formula	symmetry	system	method	remark	result	observed
TaW6	C2/m	-	GFN1-xTB (tight binding)	-	bulk modulus 309 GPa	-
Hf4Ag3PdCu4	Cmmm	-	r²SCAN	-	calculated Eg 0.00 eV	-
ZnIn4Sb4S	R3m	-	PET-OMat-S (machine-learned potential)	-	enthalpy of formation -0.15 eV/atom	-
L12 TiPt3	Pm-3m	uniaxial [001] strain of +0.5%	PBEsol	-	mean carrier speed at the Fermi energy 2.449 10⁵ m/s; elastic strain energy 0.260 meV/atom; uniaxial stress (tension positive) 1.186 GPa	-
Ta4ZnSnC2	P-6m2	-	PET-OMAD-S (machine-learned potential)	-	modulus of rigidity (Hill average) 74.54 GPa; VRH-averaged elastic modulus E 195.7 GPa; elastic constant C11 268.8 GPa; elastic constant C12 114.8 GPa; elastic constant C13 137.9 GPa; elastic constant C33 249.2 GPa	-
Au3AgIn5	I-4m2	-	MS2	-	V/N 22.4 Å³/atom	-
La4Ni8CuAgSb6	I-42m	-	BEEF-vdW	-	N(E) within ~0.4 eV of EF 0.575 states/eV per atom	-
KRuBi2O6	R3	-2.4% biaxial strain in the (0001) plane	r²SCAN	-	calculated Eg 0.00 eV	-
RbCrVCl6	P-31c	+0.5% biaxial strain in the (0001) plane	r²SCAN	-	largest local magnetic moment (spin contribution) 3.121 μ_B; elastic strain energy 0.194 meV/atom; average of the two in-plane principal stresses (tension taken as positive) 0.275 GPa	-
SnSeS	P2/m	-	r²SCAN	-	enthalpy of formation -0.22 eV/atom	-
ZnY2GeN4	I-42m	-	r²SCAN	-	electron band mass 0.24 m_0	-
TiSn2Pt2S10	P3m1	fixed TiSn2Pt2Se10 cell	HSE06	-	calculated min. direct gap 0.927 eV	-
xenon(IV) fluoride	I4/m	-	HSE06+D3	-	V/N 17.1 Å³/atom	-
B20 chromium monogermanide	P2_13	-3% biaxial strain parallel to (001)	PBEsol	-	total magnetic moment per atom 0.35 μB per atom	-
BaSrMg5Cd5	Pmmm	-	r²SCAN	-	N(E) within ~0.4 eV of EF 0.481 states/eV per atom	-
NbCo3NiAg	R3m	-	PBEsol	-	total magnetic moment per atom 0.38 μB per atom	-
Ta6GaAl	P-6m2	-	MACE-MPA-0 (machine-learned potential)	-	minimum optical phonon frequency ω_min at the Γ point (imaginary modes negative) 27.52 cm-1	-
C22H12S4	P-1	at 2 GPa	rVV10	doubtful: the cell isn't fully relaxed	V/N 9.8 Å³/atom	C22H12S4 (P-1) at ambient pressure: volume 10.92 Å³/atom (93 K, diffraction)
C14H14N4O6	P-1	-	rVV10	without LO-TO splitting	top zone-centre optical mode 3320 cm-1	-
Lu6Se5	C2/m	+1.6% biaxial strain parallel to (001)	PBEsol	-	V/N 22.8 Å³/atom	-
Sn2Sb2O7	C2/m	-	r²SCAN	-	density 6.596 g/cc; mean nearest-neighbor separation 2.026 Å; lattice constant a 8.478 Å; unit-cell edge length b 6.570 Å; c 5.362 Å; lattice parameter β (conventional cell) 91.46 °	-
MoSn2S4Se2	C2/m	-2% biaxial strain in the (001) plane	r²SCAN+rVV10	-	maximum distance from Se to its first-shell neighbors 2.666 Å; (001) out-of-plane strain 1.937 %	-
Ti2SnPtS8	P2/m	-	HSE06+D3(BJ)	-	calculated min. direct gap 1.262 eV	-
SbGaNAs	Pmm2	-	MACE-MPA-0 (machine-learned potential)	doubtful: it relaxed to a cell whose proportions differ from the given one's by over 8%	V/N 21.1 Å³/atom	-
Ir2Ni12CuAg	Cmmm	-	r²SCAN	-	lattice constant a 7.052 Å; unit-cell edge length b 10.20 Å; c 5.160 Å; density 11.28 g/cc; mean nearest-neighbor separation 2.461 Å	-
NdCu2BiO2Se2	P4mm	-	MACE-MPA-0 (machine-learned potential)	-	V/N 17.9 Å³/atom	-
EuSrTi2O6	I-42m	at 2 gigapascals	HSE06	-	largest local magnetic moment (spin contribution) 6.621 μ_B	-
SrMg3SiN4	Cm	-	r²SCAN	-	modulus of rigidity (Hill average) 79.87 GPa; VRH-averaged elastic modulus E 196.8 GPa; isotropic Poisson ratio (VRH) 0.232; longitudinal acoustic velocity (polycrystalline average) 7.978 km s⁻¹; isotropic aggregate VS 4.711 km s⁻¹	-
UPdAu4	F-43m	-	r²SCAN	-	enthalpy of formation -0.07 eV/atom	-
disodium oxide	Fd-3m	-2% biaxial strain parallel to (111)	HSE06	-	lattice constant a 9.873 Å; density 0.857 g/cc; mean nearest-neighbor separation 2.137 Å; minimum first-shell coordination distance d_min of O 2.136 Å; maximum distance from O to its first-shell neighbors 2.145 Å; (111) out-of-plane strain 2.345 %	unstrained Na2O (Fm-3m): density 2.36 g/cm³
C2H6N10O2	P-1	-	LDA	-	calculated min. direct gap 3.267 eV	-
Cs2MoBr5I	I4mm	on the lattice of Rb2MoBr5I	PBEsol+DMFT	-	calculated Eg 0.00 eV	-